Compound, Symmetry, System, Method, Remark, Result, experiment
Nb₄Se₃, R3̄m, -, GFN1-xTB (tight binding), -, bulk elastic modulus 50 GPa, -
rhombohedral barium titanate, R3m, -, rSCAN, doubtful: it includes the strain energy of another functional's geometry, relative total energy (Amm2 phase taken as zero) -0.08 meV/atom, -
chalcostibite-type copper antimony diselenide, -, under biaxial strain of -3% in the (010) plane, PBE, -, a-axis length 6.271 angstrom; b-axis lattice constant 4.141 angstrom; c lattice constant 14.58 angstrom; ρ 6.023 g/cm³; average nearest-neighbor distance ⟨dNN⟩ 2.461 angstrom; shortest Cu–X distance (X in the first shell) 2.394 angstrom, -
2H-CuGaO2, P63/mmc, -0.5% biaxial strain in the (0001) plane, WC, -, frequency of the lowest Γ-point optical mode (negative values denote imaginary frequencies) 45.14 cm-1, -
Bi₂RuFeO₆, C2/m, at a pressure of 1.5 GPa, r²SCAN, -, mean density of states in a window of roughly ±0.2 eV centred on EF 0.306 states/eV per atom; spin polarization P close to the Fermi level -86.97 %; highest spin moment of any atom 3.997 μB, -
Ca₆SnGeO₂, P4/mmm, under biaxial strain of +1.2% in the (001) plane, HSE06, -, calculated Eg^dir 0.297 eV, -
ZrNb4C2N3, R-3m, at 5 GPa, r²SCAN, -, mean density of states in a window of roughly ±0.2 eV centred on EF 0.393 states/eV per atom, -
δ-dinickel silicide, -, -, PBE, doubtful: it includes the strain energy of another functional's geometry, heat of formation -0.53 eV per atom, formation enthalpy = -141 kJ/mol (thermochemical value of Oelsen and Samson-Himmelstjerna)